First-principles data

tetragonal barium titanate, under 8 GPa / rigid-ion Morse (force field) (remark: doubtful; without LO-TO splitting) / top optical phonon: 683 cm⁻¹ [observed: BaTiO3 (P4mm) at ambient pressure: highest zone-centre phonon 519 cm⁻¹ (polycrystal, Raman)]
NbY (space group Pm-3m) / DFT-PBE / density: 6.434 g/cm³ / mean distance to the nearest neighbour: 3.124 Å / lattice constant a: 3.607 Å / shortest distance from Nb to another atom: 3.124 Å